DFT results

- D022 tantalum trialuminide, pressurized to 6 GPa: AM05 density of states within about 0.2 eV of the Fermi level 0.146 states/eV per atom
- beta-brass (CuZn) (Pm-3m): r2SCAN meta-GGA volume 12 Å³ per atom; vs experiment: volume 12.77 Å³/atom (diffraction)
- LaRuGa (P4/nmm), on the lattice of LaRuSi: DFT (PBEsol) theoretical band gap 0.0 eV
- LaIrSi$_3$ (I4mm): PET-OMat-S (machine-learned potential) volume 18 Å³ per atom; vs experiment: volume 18.04 Å³/atom (diffraction)
- TiAlRu2 (P4/mmm): PW91 theoretical band gap 0.0 eV
- niobium, +1.5% (001) biaxial strain, out-of-plane dimension fixed: DFT-LDA (remark: doubtful) energy relative to the unstrained cell 10.18 meV/atom
- ZrV (Pm$\bar{3}$m): SevenNet-0 (machine-learned potential) energy of mixing from V and Zr in the Im-3m structure 274.4 meV/atom
- InGaBP3 (Imm2): revTPSS (remark: doubtful: it includes the strain energy of another functional's geometry) formation energy 0.0 eV per atom
- K3LiI4 (Pm-3m): rSCAN hole mass (harmonic mean over directions) 0.948 m_e
- trigonal MoNb2CN2 (P3m1): PET-MAD-S 1.6 (machine-learned potential) volume 11 Å³ per atom
- PbSiGe$_2$ (P$\bar{4}$m2): PET-OMAD-S (machine-learned potential) shear modulus (Hill average) 24.46 GPa, Young's modulus (Hill average) 63.83 GPa, elastic constant C11 90.35 GPa, elastic constant C12 35.85 GPa, elastic constant C13 39.70 GPa, elastic constant C33 79.62 GPa
- ordered Mo$_{0.5}$W$_{0.5}$C (Pmm2), 1/1 SL: r2SCAN meta-GGA electron-phonon coupling constant λ 0.173, electrons' mean free path at 300 K 22.16 nm